* Sr3CdFe2O6 (C2/m), +0.8% biaxial strain in the (100) plane: PW91 volume 14.7 Å³ per atom
* lanthanum zinc titanate (Fm-3m): GGA-PBEsol volume 12.0 Å³ per atom; vs experiment: La2ZnTiO6 (P21/c): volume = 12.33 Å³/atom (diffraction)
* ZnO (P42/mnm): PET-OMat-S (machine-learned potential) volume 13.0 Å³ per atom; vs experiment: ZnO (P63mc): volume = 11.90 Å³/atom (293 K, diffraction)
* lanthanum (Im-3m): GGA-PBEsol volume 35.0 Å³ per atom; vs experiment: La (Fm-3m): volume = 37.13 Å³/atom (diffraction)
* BaAg2S2 (P-3m1), +3% biaxial strain in the (10-10) plane: GGA-PBEsol volume 23.8 Å³ per atom; vs experiment: unstrained BaAg2S2 (P-3m1): volume = 23.97 Å³/atom (diffraction)
* Mn2SeTe (C222): MACE-MPA-0 (machine-learned potential) (remark: doubtful) volume 29.6 Å³ per atom
* Al6MoTi (Cmmm): r²SCAN volume 15.1 Å³ per atom
* Sn3Si (P-4m2), -1.5% (100) biaxial strain: GFN1-xTB (tight binding) volume 30.2 Å³ per atom
* bismuth selenobromide (Pnma), under uniaxial strain of -0.8% in the [100] direction: PET-OMat-S+D3(BJ) (machine-learned potential) volume 29.2 Å³ per atom
* La3Si2N3O4 (I-4m2): GGA-PBE volume 12.0 Å³ per atom
* NdMnSn (P63mc): GGA-PBE volume 24.4 Å³ per atom
* tantalum mononitride (I41md), -2% (001) biaxial strain: SevenNet-0+D3(BJ) (machine-learned potential) volume 10.5 Å³ per atom; vs experiment: unstrained TaN (P6/mmm): volume = 11.28 Å³/atom (diffraction)
* Sr2ZrSnO6 (Amm2), at 2 GPa: CHGNet 0.3.0 (machine-learned potential) volume 14.2 Å³ per atom
* dicopper tin trisulfide (Cm), under uniaxial strain of +2% in the [100] direction: GGA-PBEsol volume 19.7 Å³ per atom; vs experiment: unstrained Cu2SnS3 (Cc): volume = 20.11 Å³/atom (diffraction)
* Al8P5As2Sb (R3m): vdW-DF-C09 volume 22.4 Å³ per atom
* PbGeBi2 (R3m): PBE+D3(BJ) (remark: doubtful: it relaxed to a cell whose proportions differ from the given one's by over 8%) volume 30.1 Å³ per atom
* InN (F-43m): MACE-MPA-0 (machine-learned potential) volume 16.2 Å³ per atom; vs experiment: InN (P63mc): volume = 15.39 Å³/atom (diffraction)
* Ta3Ti (R-3m): GGA-PBEsol volume 17.4 Å³ per atom
* Ru3Co2Si10 (I4/mmm): r2SCAN+rVV10 volume 13.8 Å³ per atom
* hcp barium metal: PET-OMAD-S (machine-learned potential) volume 58.3 Å³ per atom; vs experiment: Ba (Im-3m): volume = 62.50 Å³/atom (5 K, diffraction)
* cubic rhenium trioxide: GGA-PBE volume 13.4 Å³ per atom; vs experiment: volume = 13.02 Å³/atom (diffraction)
* ZrTiO4 (Pmma), -1.5% biaxial strain in the (001) plane: GGA-PBE volume 13.0 Å³ per atom
* PtMn3N (P-4m2), -3.6% (001) biaxial strain: PET-OMat-S (machine-learned potential) (remark: doubtful) volume 12.0 Å³ per atom; vs experiment: unstrained PtMn3N (Pm-3m): volume = 12.53 Å³/atom (diffraction)
* beta′-AgZn (Pm-3m), +1% uniaxial strain along [111]: r²SCAN volume 15.6 Å³ per atom; vs experiment: unstrained AgZn (Pm-3m): volume = 15.72 Å³/atom (diffraction)